First-principles data

## rhombohedral Al6WO12 (space group R-3, no. 148), temperature: 300
Boltzmann equation in r2SCAN results
Tr(κL)/3 at 300 K from DFT (r2SCAN) and the Boltzmann transport equation: 14.65 W/(m·K)
κ_lat along the lowest-conductivity axis (T = 300 K, r²SCAN): 14.4 W/(m·K)
κL anisotropy (max/min) at 300 K from the r²SCAN phonon BTE: 1.03
mean ratio of phonon line width to phonon frequency at 300 K (DFT-BTE, r2SCAN): 0.83 %
relative coherence contribution to the lattice thermal conductivity at 300 K (BTE, r2SCAN): 4.44 %

## tetragonal Ca2LuO2N (space group I4/mmm, no. 139), temperature: 300, grain: 20
Boltzmann equation in r2SCAN results
Tr(κL)/3 at 300 K from DFT (r2SCAN) and the Boltzmann transport equation: 12.53 W/(m·K)
worst-direction phonon thermal conductivity kph at 300 K (Boltzmann transport, r2SCAN): 8.19 W/(m·K)
κL anisotropy (max/min) at 300 K from the r²SCAN phonon BTE: 1.79
mean ratio of phonon line width to phonon frequency at 300 K (DFT-BTE, r2SCAN): 1.70 %
relative coherence contribution to the lattice thermal conductivity at 300 K (BTE, r2SCAN): 2.00 %
direction-averaged κL (r2SCAN, 300 K, 20 nm grains): 4.6 W/(m·K)

## monoclinic AlSiPN4 (space group P2_1/m, no. 11), temperature: 300, grain: 20
Boltzmann equation in r2SCAN results
Tr(κL)/3 at 300 K from DFT (r2SCAN) and the Boltzmann transport equation: 108.32 W/(m·K)
worst-direction phonon thermal conductivity kph at 300 K (Boltzmann transport, r2SCAN): 62.26 W/(m·K)
κL anisotropy (max/min) at 300 K from the r²SCAN phonon BTE: 2.69
mean ratio of phonon line width to phonon frequency at 300 K (DFT-BTE, r2SCAN): 0.32 %
relative coherence contribution to the lattice thermal conductivity at 300 K (BTE, r2SCAN): 0.20 %
direction-averaged κL (r2SCAN, 300 K, 20 nm grains): 18.4 W/(m·K)

## tetragonal ScSbO4 (space group I4_1md, no. 109), temperature: 300
Boltzmann equation in r2SCAN results
Tr(κL)/3 at 300 K from DFT (r2SCAN) and the Boltzmann transport equation: 19.56 W/(m·K)
worst-direction phonon thermal conductivity kph at 300 K (Boltzmann transport, r2SCAN): 18.31 W/(m·K)
κL anisotropy (max/min) at 300 K from the r²SCAN phonon BTE: 1.20
mean ratio of phonon line width to phonon frequency at 300 K (DFT-BTE, r2SCAN): 1.10 %
relative coherence contribution to the lattice thermal conductivity at 300 K (BTE, r2SCAN): 2.06 %

## rhombohedral InAl(BO3)2 (space group R-3, no. 148), temperature: 300
Boltzmann equation in r2SCAN results
Tr(κL)/3 at 300 K from DFT (r2SCAN) and the Boltzmann transport equation: 18.85 W/(m·K)
κ_lat along the lowest-conductivity axis (T = 300 K, r²SCAN): 16.7 W/(m·K)
κL anisotropy (max/min) at 300 K from the r²SCAN phonon BTE: 1.19
mean ratio of phonon line width to phonon frequency at 300 K (DFT-BTE, r2SCAN): 0.82 %
relative coherence contribution to the lattice thermal conductivity at 300 K (BTE, r2SCAN): 1.54 %

## HfSiO4 (space group I41/amd), temperature: 300, grain: 20
Boltzmann equation in r2SCAN results
Tr(κL)/3 at 300 K from DFT (r2SCAN) and the Boltzmann transport equation: 20.26 W/(m·K)
worst-direction phonon thermal conductivity kph at 300 K (Boltzmann transport, r2SCAN): 19.31 W/(m·K)
κL anisotropy (max/min) at 300 K from the r²SCAN phonon BTE: 1.15
mean ratio of phonon line width to phonon frequency at 300 K (DFT-BTE, r2SCAN): 1.00 %
relative coherence contribution to the lattice thermal conductivity at 300 K (BTE, r2SCAN): 1.60 %
direction-averaged κL (r2SCAN, 300 K, 20 nm grains): 6 W/(m·K)
expt.: thermal conductivity = 11 W/(m K) (polycrystal, 295 K)

## Sr2AgHgCdV3O12 (space group Ibca), temperature: 300
Boltzmann equation in r2SCAN results
Tr(κL)/3 at 300 K from DFT (r2SCAN) and the Boltzmann transport equation: 0.98 W/(m·K)
worst-direction phonon thermal conductivity kph at 300 K (Boltzmann transport, r2SCAN): 0.90 W/(m·K)
κL anisotropy (max/min) at 300 K from the r²SCAN phonon BTE: 1.13
r2SCAN average phonon linewidth-to-frequency ratio at 300 K: 6.7 %
wave-like tunneling fraction of the lattice thermal conductivity at 300 K calculated with r2SCAN: 66 %

## cubic BiRhS (space group P2_13, no. 198), temperature: 300
Boltzmann equation in r2SCAN+rVV10 results
Tr(κL)/3 at 300 K from DFT (r2SCAN) and the Boltzmann transport equation: 29.63 W/(m·K)
worst-direction phonon thermal conductivity kph at 300 K (Boltzmann transport, r2SCAN): 29.63 W/(m·K)
κL anisotropy (max/min) at 300 K from the r²SCAN phonon BTE: 1.00
mean ratio of phonon line width to phonon frequency at 300 K (DFT-BTE, r2SCAN): 0.50 %
relative coherence contribution to the lattice thermal conductivity at 300 K (BTE, r2SCAN): 0.00 %

## tetragonal CuAuWTe4 (space group P-42c, no. 112), temperature: 300
Boltzmann equation in r2SCAN results
Tr(κL)/3 at 300 K from DFT (r2SCAN) and the Boltzmann transport equation: 1.65 W/(m·K)
worst-direction phonon thermal conductivity kph at 300 K (Boltzmann transport, r2SCAN): 1.38 W/(m·K)
κL anisotropy (max/min) at 300 K from the r²SCAN phonon BTE: 1.57
mean ratio of phonon line width to phonon frequency at 300 K (DFT-BTE, r2SCAN): 2.05 %
relative coherence contribution to the lattice thermal conductivity at 300 K (BTE, r2SCAN): 3.43 %

## pyrochlore Y2Ge2O7 (space group Fd-3m), temperature: 300
Boltzmann equation in r2SCAN results
Tr(κL)/3 at 300 K from DFT (r2SCAN) and the Boltzmann transport equation: 7.69 W/(m·K)
worst-direction phonon thermal conductivity kph at 300 K (Boltzmann transport, r2SCAN): 7.69 W/(m·K)
κL anisotropy (max/min) at 300 K from the r²SCAN phonon BTE: 1.00
mean ratio of phonon line width to phonon frequency at 300 K (DFT-BTE, r2SCAN): 2.32 %
relative coherence contribution to the lattice thermal conductivity at 300 K (BTE, r2SCAN): 7.63 %

## rhombohedral In2Se3 (space group R3m, no. 160), temperature: 300
Boltzmann equation in r2SCAN+rVV10 results
Tr(κL)/3 at 300 K from DFT (r2SCAN) and the Boltzmann transport equation: 3.36 W/(m·K)
worst-direction phonon thermal conductivity kph at 300 K (Boltzmann transport, r2SCAN): 0.95 W/(m·K)
κL anisotropy (max/min) at 300 K from the r²SCAN phonon BTE: 4.79
mean ratio of phonon line width to phonon frequency at 300 K (DFT-BTE, r2SCAN): 2.13 %
relative coherence contribution to the lattice thermal conductivity at 300 K (BTE, r2SCAN): 1.98 %
expt.: In2Se3 (α1, hexagonal): thermal conductivity = 1.05 W/(m K) (300 K, lattice part)

## monoclinic PbGeS2 (space group P2_1/c, no. 14), temperature: 300
Boltzmann equation in r2SCAN+rVV10 results
Tr(κL)/3 at 300 K from DFT (r2SCAN) and the Boltzmann transport equation: 1.28 W/(m·K)
worst-direction phonon thermal conductivity kph at 300 K (Boltzmann transport, r2SCAN): 0.85 W/(m·K)
κL anisotropy (max/min) at 300 K from the r²SCAN phonon BTE: 2.07
mean ratio of phonon line width to phonon frequency at 300 K (DFT-BTE, r2SCAN): 3.20 %
relative coherence contribution to the lattice thermal conductivity at 300 K (BTE, r2SCAN): 10.50 %

## hexagonal FeAl3N4 (space group P6_3mc, no. 186), temperature: 300
Boltzmann equation in r2SCAN results
remark: without scattering by spins
Tr(κL)/3 at 300 K from DFT (r2SCAN) and the Boltzmann transport equation: 118.37 W/(m·K)
worst-direction phonon thermal conductivity kph at 300 K (Boltzmann transport, r2SCAN): 117.01 W/(m·K)
κL anisotropy (max/min) at 300 K from the r²SCAN phonon BTE: 1.03

## CdTe2 (space group Pa-3), temperature: 300
Boltzmann equation in r2SCAN+rVV10 results
Tr(κL)/3 at 300 K from DFT (r2SCAN) and the Boltzmann transport equation: 0.78 W/(m·K)
worst-direction phonon thermal conductivity kph at 300 K (Boltzmann transport, r2SCAN): 0.78 W/(m·K)
κL anisotropy (max/min) at 300 K from the r²SCAN phonon BTE: 1.00
mean ratio of phonon line width to phonon frequency at 300 K (DFT-BTE, r2SCAN): 6.86 %
relative coherence contribution to the lattice thermal conductivity at 300 K (BTE, r2SCAN): 22.66 %

## rhombohedral BaSr3In5Ga3Ge15 (space group R3, no. 146), temperature: 300
Boltzmann equation in r2SCAN results
Tr(κL)/3 at 300 K from DFT (r2SCAN) and the Boltzmann transport equation: 0.41 W/(m·K)
worst-direction phonon thermal conductivity kph at 300 K (Boltzmann transport, r2SCAN): 0.39 W/(m·K)
κL anisotropy (max/min) at 300 K from the r²SCAN phonon BTE: 1.14
mean ratio of phonon line width to phonon frequency at 300 K (DFT-BTE, r2SCAN): 3.66 %
relative coherence contribution to the lattice thermal conductivity at 300 K (BTE, r2SCAN): 52.68 %

## Zn2AuAlTe4 (space group I-42m), temperature: 300
Boltzmann equation in r2SCAN results
Tr(κL)/3 at 300 K from DFT (r2SCAN) and the Boltzmann transport equation: 1.40 W/(m·K)
worst-direction phonon thermal conductivity kph at 300 K (Boltzmann transport, r2SCAN): 1.14 W/(m·K)
κL anisotropy (max/min) at 300 K from the r²SCAN phonon BTE: 1.33
mean ratio of phonon line width to phonon frequency at 300 K (DFT-BTE, r2SCAN): 3.63 %
relative coherence contribution to the lattice thermal conductivity at 300 K (BTE, r2SCAN): 7.32 %

## orthorhombic SrMg2F6 (space group Pnma, no. 62), temperature: 300
Boltzmann equation in r2SCAN results
Tr(κL)/3 at 300 K from DFT (r2SCAN) and the Boltzmann transport equation: 4.39 W/(m·K)
worst-direction phonon thermal conductivity kph at 300 K (Boltzmann transport, r2SCAN): 3.72 W/(m·K)
κL anisotropy (max/min) at 300 K from the r²SCAN phonon BTE: 1.48
r2SCAN average phonon linewidth-to-frequency ratio at 300 K: 2.0 %
relative coherence contribution to the lattice thermal conductivity at 300 K (BTE, r2SCAN): 15.00 %

## cubic VIrGe (space group F-43m, no. 216), temperature: 300, grain: 20
Boltzmann equation in r2SCAN+rVV10 results
Tr(κL)/3 at 300 K from DFT (r2SCAN) and the Boltzmann transport equation: 35.23 W/(m·K)
worst-direction phonon thermal conductivity kph at 300 K (Boltzmann transport, r2SCAN): 35.23 W/(m·K)
κL anisotropy (max/min) at 300 K from the r²SCAN phonon BTE: 1.00
mean ratio of phonon line width to phonon frequency at 300 K (DFT-BTE, r2SCAN): 0.32 %
relative coherence contribution to the lattice thermal conductivity at 300 K (BTE, r2SCAN): 0.66 %
average lattice thermal conductivity at 300 K for a grain size of 20 nm (r2SCAN+rVV10): 7.22 W/(m·K)

## triclinic Ga2GeO5 (space group P-1, no. 2), temperature: 300
Boltzmann equation in r2SCAN results
Tr(κL)/3 at 300 K from DFT (r2SCAN) and the Boltzmann transport equation: 9.66 W/(m·K)
κ_lat along the lowest-conductivity axis (T = 300 K, r²SCAN): 7.90 W/(m·K)
κL anisotropy (max/min) at 300 K from the r²SCAN phonon BTE: 1.45
mean ratio of phonon line width to phonon frequency at 300 K (DFT-BTE, r2SCAN): 1.66 %
relative coherence contribution to the lattice thermal conductivity at 300 K (BTE, r2SCAN): 6.36 %

## hexagonal Ca2ZnSiTe (space group P6_3/mmc, no. 194), temperature: 300
Boltzmann equation in r2SCAN results
remark: without scattering by electrons
Tr(κL)/3 at 300 K from DFT (r2SCAN) and the Boltzmann transport equation: 4.24 W/(m·K)
κ_lat along the lowest-conductivity axis (T = 300 K, r²SCAN): 3.19 W/(m·K)
r2SCAN anisotropy ratio (max/min) of the lattice thermal conductivity κL at 300 K: 1.5

## orthorhombic Ag2MgGeTe4 (space group Pmn2_1, no. 31), temperature: 300
Boltzmann equation in r2SCAN results
Tr(κL)/3 at 300 K from DFT (r2SCAN) and the Boltzmann transport equation: 0.88 W/(m·K)
worst-direction phonon thermal conductivity kph at 300 K (Boltzmann transport, r2SCAN): 0.76 W/(m·K)
κL anisotropy (max/min) at 300 K from the r²SCAN phonon BTE: 1.33
mean ratio of phonon line width to phonon frequency at 300 K (DFT-BTE, r2SCAN): 4.04 %
relative coherence contribution to the lattice thermal conductivity at 300 K (BTE, r2SCAN): 10.97 %

## rhombohedral Zn3InNS3 (space group R3m, no. 160), temperature: 300, grain: 20
Boltzmann equation in r2SCAN+rVV10 results
Tr(κL)/3 at 300 K from DFT (r2SCAN) and the Boltzmann transport equation: 28.54 W/(m·K)
worst-direction phonon thermal conductivity kph at 300 K (Boltzmann transport, r2SCAN): 21.00 W/(m·K)
κL anisotropy (max/min) at 300 K from the r²SCAN phonon BTE: 1.54
mean ratio of phonon line width to phonon frequency at 300 K (DFT-BTE, r2SCAN): 0.88 %
relative coherence contribution to the lattice thermal conductivity at 300 K (BTE, r2SCAN): 0.39 %
average lattice thermal conductivity at 300 K for a grain size of 20 nm (r2SCAN+rVV10): 4.36 W/(m·K)

## tetragonal Pt3SeS2 (space group P4_2/mmc, no. 131), temperature: 300
Boltzmann equation in r2SCAN results
Tr(κL)/3 at 300 K from DFT (r2SCAN) and the Boltzmann transport equation: 43.49 W/(m·K)
worst-direction phonon thermal conductivity kph at 300 K (Boltzmann transport, r2SCAN): 32.64 W/(m·K)
κL anisotropy (max/min) at 300 K from the r²SCAN phonon BTE: 1.50
mean ratio of phonon line width to phonon frequency at 300 K (DFT-BTE, r2SCAN): 0.28 %
relative coherence contribution to the lattice thermal conductivity at 300 K (BTE, r2SCAN): 0.39 %

## α-V2O5 (space group Pmmn, no. 59), temperature: 300
Boltzmann equation in r2SCAN+rVV10 results
Tr(κL)/3 at 300 K from DFT (r2SCAN) and the Boltzmann transport equation: 6.98 W/(m·K)
vdW-corrected r2SCAN phonon thermal conductivity κph in the direction of poorest heat conduction at 300 K: 3.67 W/(m·K)
κL anisotropy (max/min) at 300 K from the r²SCAN phonon BTE: 2.99
mean fractional phonon linewidth ⟨Γ/ω⟩ at T = 300 K from vdW-corrected r²SCAN: 2.4 %
relative coherence contribution to the lattice thermal conductivity at 300 K (BTE, r2SCAN): 5.60 %
expt.: thermal conductivity = 4.4 W/(m K) (298 K)

## rhombohedral DySi3O (space group R-3m, no. 166), temperature: 300
Boltzmann equation in r2SCAN+rVV10 results
Tr(κL)/3 at 300 K from DFT (r2SCAN) and the Boltzmann transport equation: 15.95 W/(m·K)
vdW-corrected r2SCAN phonon thermal conductivity κph in the direction of poorest heat conduction at 300 K: 4.53 W/(m·K)
r2SCAN+rVV10 anisotropy ratio (max/min) of the lattice thermal conductivity at 300 K: 4.8
mean fractional phonon linewidth ⟨Γ/ω⟩ at T = 300 K from vdW-corrected r²SCAN: 0.8 %
relative coherence contribution to the lattice thermal conductivity at 300 K (BTE, r2SCAN): 1.37 %

## BaIn4Se7 (space group Pmn21), temperature: 300
Boltzmann equation in r2SCAN results
Tr(κL)/3 at 300 K from DFT (r2SCAN) and the Boltzmann transport equation: 0.40 W/(m·K)
worst-direction phonon thermal conductivity kph at 300 K (Boltzmann transport, r2SCAN): 0.32 W/(m·K)
κL anisotropy (max/min) at 300 K from the r²SCAN phonon BTE: 1.47
r2SCAN average phonon linewidth-to-frequency ratio at 300 K: 3.7 %
wave-like tunneling fraction of the lattice thermal conductivity at 300 K calculated with r2SCAN: 31 %

## orthorhombic InP8N14 (space group Pmm2, no. 25), temperature: 300
Boltzmann equation in r2SCAN results
Tr(κL)/3 at 300 K from DFT (r2SCAN) and the Boltzmann transport equation: 22.88 W/(m·K)
r2SCAN average phonon linewidth-to-frequency ratio at 300 K: 0.6 %
relative coherence contribution to the lattice thermal conductivity at 300 K (BTE, r2SCAN): 1.41 %

## beta-Y2Si2O7 (space group C2/m, no. 12), temperature: 300
Boltzmann equation in r2SCAN results
Tr(κL)/3 at 300 K from DFT (r2SCAN) and the Boltzmann transport equation: 8.26 W/(m·K)
worst-direction phonon thermal conductivity kph at 300 K (Boltzmann transport, r2SCAN): 5.93 W/(m·K)
κL anisotropy (max/min) at 300 K from the r²SCAN phonon BTE: 1.79
mean ratio of phonon line width to phonon frequency at 300 K (DFT-BTE, r2SCAN): 1.77 %
relative coherence contribution to the lattice thermal conductivity at 300 K (BTE, r2SCAN): 3.53 %
expt.: thermal conductivity = 6.3 W/(m K) (polycrystal, 295 K, steady-state thermoreflectance)

## monoclinic ThRu2Os2As10P2 (space group C2/m, no. 12), temperature: 300
Boltzmann equation in r2SCAN results
Tr(κL)/3 at 300 K from DFT (r2SCAN) and the Boltzmann transport equation: 5.49 W/(m·K)
worst-direction phonon thermal conductivity kph at 300 K (Boltzmann transport, r2SCAN): 5.03 W/(m·K)
κL anisotropy (max/min) at 300 K from the r²SCAN phonon BTE: 1.17
mean ratio of phonon line width to phonon frequency at 300 K (DFT-BTE, r2SCAN): 0.65 %
relative coherence contribution to the lattice thermal conductivity at 300 K (BTE, r2SCAN): 2.78 %

## tetragonal Ag2MgSnSe4 (space group I-4, no. 82), temperature: 300
Boltzmann equation in r2SCAN results
Tr(κL)/3 at 300 K from DFT (r2SCAN) and the Boltzmann transport equation: 0.60 W/(m·K)
worst-direction phonon thermal conductivity kph at 300 K (Boltzmann transport, r2SCAN): 0.57 W/(m·K)
κL anisotropy (max/min) at 300 K from the r²SCAN phonon BTE: 1.09
r2SCAN average phonon linewidth-to-frequency ratio at 300 K: 6.5 %
relative coherence contribution to the lattice thermal conductivity at 300 K (BTE, r2SCAN): 18.08 %

## cubic BeAlB (space group F-43m, no. 216), temperature: 300, grain: 20
Boltzmann equation in r2SCAN results
remark: without scattering by electrons
Tr(κL)/3 at 300 K from DFT (r2SCAN) and the Boltzmann transport equation: 29.19 W/(m·K)
worst-direction phonon thermal conductivity kph at 300 K (Boltzmann transport, r2SCAN): 29.19 W/(m·K)
κL anisotropy (max/min) at 300 K from the r²SCAN phonon BTE: 1.00
direction-averaged κL (r2SCAN, 300 K, 20 nm grains): 9.4 W/(m·K)

## Mg4ZnSeS4 (space group R3m), temperature: 300, grain: 20
Boltzmann equation in r2SCAN results
Tr(κL)/3 at 300 K from DFT (r2SCAN) and the Boltzmann transport equation: 15.85 W/(m·K)
worst-direction phonon thermal conductivity kph at 300 K (Boltzmann transport, r2SCAN): 7.05 W/(m·K)
κL anisotropy (max/min) at 300 K from the r²SCAN phonon BTE: 2.87
mean ratio of phonon line width to phonon frequency at 300 K (DFT-BTE, r2SCAN): 0.76 %
relative coherence contribution to the lattice thermal conductivity at 300 K (BTE, r2SCAN): 1.04 %
direction-averaged κL (r2SCAN, 300 K, 20 nm grains): 5.1 W/(m·K)